Calculated properties

BaSbO₃ (space group #146), cell parameters taken from BaBiO₃ | DFT-HSE06 | calculated band gap: 3.20 eV; vs observed: unstrained BaSbO3 (breathing-distorted cubic perovskite, Fm-3m): smallest direct gap = 2.54 eV (powder, 300 K, diffuse reflectance spectroscopy)
YAgSe2 (space group P3m1), on the lattice of YAgS2 | r2SCANh | calculated band gap: 2.25 eV
HfTiPd (space group #129) | DFT (LDA) | calculated band gap: 0.00 eV
Ca2Sn3O8 (space group C2/m) | DFT-r2SCAN | calculated band gap: 3.28 eV
CuMnAs (space group #129), under biaxial strain of -3% in the (001) plane | BLYP (remark: not the ground state) | calculated band gap: 0.00 eV
β-GaSe | DFT (LDA) | calculated band gap: 0.65 eV; vs observed: band gap = 2.0 eV
MgHgTe₂ (space group #8) | r2SCANh | calculated band gap: 1.55 eV
CdWS₄ (space group #88) | DFT (LDA) (remark: doubtful: it relaxed to a cell whose proportions differ from the given one's by over 8%) | calculated band gap: 0.06 eV
TeO2 (space group Fdd2), at 10 GPa | DFT (LDA) | calculated band gap: 3.06 eV; vs observed: TeO2 (α, P41212) at ambient pressure: optical gap = 3.75 eV
Sn2Pb5Si (space group R3m) | DFT-HSE06 | calculated band gap: 0.00 eV
Cs₂K₃NaH₄F₂ (space group #5), under biaxial strain of +0.5% in the (001) plane | DFT-PBEsol | calculated band gap: 3.07 eV
Ge₂SSeTe₂ (space group #156) | DFT-HSE06 | calculated band gap: 0.00 eV
In₂Ga₂PAs₃ (space group #25) | DFT-PBEsol (remark: doubtful: the gap is so narrow that the bands may be crossed or inverted) | calculated band gap: 0.04 eV
Mo4AlC2As (space group P-6m2), on the lattice of Nb4AlC2As | DFT-r2SCAN | calculated band gap: 0.00 eV
SnPbSeTe (space group Pmc21) | r2SCAN+rVV10 | calculated band gap: 0.66 eV
ferroelectric LiNbO₃, under biaxial strain of +1% in the (112̄0) plane | evGW@r2SCAN | calculated band gap: 5.95 eV; vs observed: unstrained LiNbO3 (R3c): band gap = 4.0 eV (approximate)